DFT results

1. KLuO2 in R-3m: r2SCANh computed least direct gap 5.24 eV, computed band gap with spin-orbit coupling 5.13 eV, density 6.73 g/cm³, energy above competing phases -168 meV/atom
2. niobium digermanide in P6₂22: r²SCAN width of the hyperbolic range of photon energy 0.00 eV, chroma C* 1, lightness L* 80.5, redness a* 1, yellowness b* 1, least plasma energy over polarisations 3.25 eV
3. orthorhombic platinum monogermanide: r2SCAN+rVV10 volume 16 Å³ per atom; vs experimental value: volume = 16.08 Å³/atom (diffraction)
4. Sc₂SnTe₄ in Pnma: r2SCAN+rVV10 bulk modulus 43 GPa
5. lithium zinc phosphide in F-43m: HSEsol, of the electrons alone, at long wavelengths birefringence 0.000, refractive index 2.903
6. CaOs₂Al₁₀ in Cmcm: r²SCAN spin polarisation of the current, negative for the minority spin 0.00 %, lowest plasma frequency of any direction 1.97 eV, highest plasma frequency of any direction 2.31 eV, resistivity times mean free path 35.6 10⁻¹⁶ Ω m², resistivity times mean free path, along the best axis 32.7 10⁻¹⁶ Ω m², resistivity times mean free path, along the worst axis 41.5 10⁻¹⁶ Ω m²
7. NaMn₂Ge₂ in I4/mmm: r²SCAN volume 19 Å³ per atom
8. La₂MgNiO₆ in C2/m: r2SCAN+U formation energy -2.8 eV per atom
9. VFeCo₄Ga₂ in R-3m: r²SCAN mean screening shift of Co 2p3/2 -0.26 eV
10. B35 CoSn: PBEsol density 9.00 g/cm³, energy above competing phases -41 meV/atom, states at Fermi level 0.49 per eV per atom
11. In₃PTe₃ in Pmn2₁: HSE06 computed band gap 0.6 eV
12. CaSc₂Te₄ in P2/m: r2SCAN+rVV10 density 4.88 g/cm³, energy above competing phases 19 meV/atom, cohesive energy 4.51 eV/atom
13. Th2CoC in Cmcm: r²SCAN bulk modulus 117 GPa
14. Pt₂InGa in P2₁/m: r2SCAN, for the best-conducting or the mean polarisation energy of the lowest plasmon for the best-conducting or the mean polarisation 12.78 eV
15. CaB₂C₆ in Cccm: r2SCAN+rVV10 magnetic moment 0.0 μB per atom
16. Zr₃TiZn₄ in P4/mmm: r²SCAN formation energy -0.3 eV per atom
17. ZnAlON in Pca2₁: r²SCAN electronic permittivity by r2SCAN 4.10
18. CaBi₄S₇ in Cm, (001)-oriented surface, another cut: r2SCAN+rVV10 surface energy 0.3 J/m²
19. Ca₃ScPd₄ in P4/mmm: phonons alone in r2SCAN, at 300 K mean free path of electrons at 300 K in r2SCAN, with any correction for spin-orbit coupling 15.6 nm, phonon-limited resistivity at 300 K in r2SCAN, with any correction for spin-orbit coupling 10.69 μΩ cm
20. Mn₃Si₂Se₆ in P-31c: r²SCAN shear modulus 28 GPa, Young's modulus 70 GPa
21. Ce₅N₄F in C2/m: r²SCAN largest atomic moment 0.74 μB, magnetisation 0.00 T, size of the spin polarisation at Fermi level 0.00 %
22. Ba2PtGe3 in P6/mmm: r²SCAN volume 27 Å³ per atom
23. Sr₂Ir₃Ga₉ in C2/c: r²SCAN ratio of the second-greatest to the greatest of the three principal plasma energies 0.93, share of sunlight that a flat surface absorbs 47 %, transmittance of daylight through a film 10 nm thick 28 %, plasmonic quality −ε1/ε2 at 633 nm 0.00, reflectance at 633 nm 44 %, contrast of the reflectance between polarisations at 633 nm 6 points
24. GePSe in Pnna: HSE06+D3 volume 23 Å³ per atom
25. LiHgVO4 in P-421m: Boltzmann equation in the hybrid HSE06+D3 ratio of the best direction's lattice thermal conductivity to the worst's at 300 K by the Boltzmann equation in HSE06 3.55, share of the lattice thermal conductivity that is tunnelling between modes at 300 K by the Boltzmann equation in HSE06 12.85 %, mean width of the phonons, as a share of their frequency, at 300 K by the Boltzmann equation in HSE06 3.15 %, lattice thermal conductivity in its worst direction at 300 K by the Boltzmann equation in HSE06 1.17 W/(m K), mean lattice thermal conductivity at 300 K by the Boltzmann equation in HSE06 3.17 W/(m K), mean lattice thermal conductivity in HSE06 at 300 K in grains of 50 nm 2.4 W/(m K)
26. magnesium orthovanadate in Cmce: HSE06, without spin-orbit coupling computed band gap in the photodiode 4.96 eV
27. RbBi₄Se₇ in C2/m, (001)-oriented surface: r2SCAN+rVV10 surface energy 0.4 J/m²
28. Cu₂Mg(PO₄)₂ in P2₁/c: HSE06 magnetic moment 0.0 μB per atom
29. spinel ZnSc₂O₄: r2SCANh computed band gap 4.6 eV
30. CsPN₂ in Cmce: rev-vdW-DF2 density 4.59 g/cm³, energy above competing phases 12 meV/atom
31. GdCuSi₂ in Cmcm: r²SCAN density 6.75 g/cm³, energy above competing phases 21 meV/atom, cohesive energy 4.93 eV/atom, states at Fermi level 0.23 per eV per atom
32. Mg2CdZnO4 in Pmn21: HSE06 computed band gap 3.1 eV